[SevenNet-0 (machine-learned potential)] LaBi3Sc2Al2O12 [P-4]: cell volume per atom = 12.1 Å3/atom
[DFT (PBEsol)] NiAg2Cu2Al5 [Cm]: cell volume per atom = 14.7 Å3/atom
[PET-OMat-S (machine-learned potential)] Al₅V₂ [P4/mbm]: cell volume per atom = 15.8 Å3/atom
[DFT (PBE)] GaAl3AsSb3 [R3m]: cell volume per atom = 28.5 Å3/atom
[PET-OMat-S (machine-learned potential)] MnO₆Sr₂Zr [P4/mmm] (remark: not the ground state): cell volume per atom = 13.0 Å3/atom
[rSCAN] Tc [Fm3̄m]: cell volume per atom = 14.2 Å3/atom; vs lab value: Tc (P63/mmc): volume = 14.30 Å³/atom (diffraction)
[DFT (PBEsol)] BaBi₅SbSr [P4/mmm]: cell volume per atom = 31.4 Å3/atom
[DFT-LDA] Al₆Ga [C2/m]: cell volume per atom = 15.8 Å3/atom